- ZnCdMg2Se4 (No. 12): SevenNet-l3i5 (machine-learned potential) (remark: without LO-TO splitting) highest phonon wavenumber at q = 0 (without LO–TO splitting) 226 cm^-1
- GaN, at 7.5 GPa: GFN1-xTB (tight binding) (remark: without LO-TO splitting) highest phonon wavenumber at q = 0 (without LO–TO splitting) 510 cm^-1 [lab value: GaN (P63mc) at ambient pressure: highest zone-centre phonon 692 cm⁻¹ (300 K, inelastic x-ray scattering)]
- YSc2N3 (Cmcm): MACE-MPA-0 (machine-learned potential) (remark: without LO-TO splitting) highest phonon wavenumber at q = 0 (without LO–TO splitting) 578 cm^-1
- Ga3P2As (P3m1): PBE (remark: without LO-TO splitting) highest phonon wavenumber at q = 0 (without LO–TO splitting) 354 cm^-1
- Al2AsSb (No. 115): PBE (remark: without LO-TO splitting) highest phonon wavenumber at q = 0 (without LO–TO splitting) 348 cm^-1
- Sn2YNaO6 (No. 123): SevenNet-l3i5 (machine-learned potential) (remark: without LO-TO splitting) highest phonon wavenumber at q = 0 (without LO–TO splitting) 731 cm^-1
- WTiB3 (No. 63): SevenNet-0 (machine-learned potential) (remark: without LO-TO splitting) highest phonon wavenumber at q = 0 (without LO–TO splitting) 708 cm^-1
- CuPt-ordered Ga2PAs: PET-OMAD-S (machine-learned potential) (remark: without LO-TO splitting) highest phonon wavenumber at q = 0 (without LO–TO splitting) 347 cm^-1
- GaSc2YN4 (No. 160): r2SCAN (remark: without LO-TO splitting) highest phonon wavenumber at q = 0 (without LO–TO splitting) 649 cm^-1
- WGe2 (I4/mmm), +0.5% biaxial strain in the (100) plane: PBE (remark: without LO-TO splitting) highest phonon wavenumber at q = 0 (without LO–TO splitting) 256 cm^-1
- Cu3Au-type Cu3Pd, (111) biaxial strain, ε = +2%: PBEsol (remark: without LO-TO splitting) highest phonon wavenumber at q = 0 (without LO–TO splitting) 248 cm^-1
- InGa3Sb4 (R3m), at 4 GPa: PBE (remark: without LO-TO splitting) highest phonon wavenumber at q = 0 (without LO–TO splitting) 227 cm^-1
- HfCd2SiN4 (No. 7): SevenNet-0 (machine-learned potential) (remark: without LO-TO splitting) highest phonon wavenumber at q = 0 (without LO–TO splitting) 802 cm^-1
- ZnGaScO4 (No. 160): PBEsol (remark: without LO-TO splitting) highest phonon wavenumber at q = 0 (without LO–TO splitting) 647 cm^-1
- AlYN2 (No. 123): PBE (remark: without LO-TO splitting) highest phonon wavenumber at q = 0 (without LO–TO splitting) 593 cm^-1
- AlGaNa2O4 (No. 12): PBEsol (remark: without LO-TO splitting) highest phonon wavenumber at q = 0 (without LO–TO splitting) 583 cm^-1
- AlYO3 (No. 167), +1.5% [0001] uniaxial strain: PBEsol (remark: without LO-TO splitting) highest phonon wavenumber at q = 0 (without LO–TO splitting) 754 cm^-1
- c-BN, (001) biaxial strain, ε = +1%: PBE (remark: without LO-TO splitting) highest phonon wavenumber at q = 0 (without LO–TO splitting) 1015 cm^-1 [lab value: unstrained BN (zinc blende (cubic), F-43m): highest zone-centre phonon 1056 cm⁻¹ (Raman scattering)]
- alpha-cristobalite-like CO2 (P41212): PBEsol (remark: without LO-TO splitting) highest phonon wavenumber at q = 0 (without LO–TO splitting) 1242 cm^-1 [lab value: CO2 (alpha-CO2 (cubic), Pa-3): highest zone-centre phonon 2344 cm⁻¹ (film, 65 K, infrared transmission spectroscopy)]
- Pb2TiZrO6 (I4mm): PBEsol (remark: without LO-TO splitting) highest phonon wavenumber at q = 0 (without LO–TO splitting) 801 cm^-1
- Pt4GeSi3 (Pmc21): SevenNet-0 (machine-learned potential) (remark: without LO-TO splitting) highest phonon wavenumber at q = 0 (without LO–TO splitting) 369 cm^-1
- Cd6SSe2Te3 (C2): PET-OMAD-S (machine-learned potential) (remark: without LO-TO splitting) highest phonon wavenumber at q = 0 (without LO–TO splitting) 183 cm^-1
- 1T-NbSe2, (0001) biaxial strain, ε = -2%: rev-vdW-DF2 (remark: without LO-TO splitting) highest phonon wavenumber at q = 0 (without LO–TO splitting) 309 cm^-1
- PdIrGe (No. 129): PET-OMAD-S (machine-learned potential) (remark: without LO-TO splitting) highest phonon wavenumber at q = 0 (without LO–TO splitting) 286 cm^-1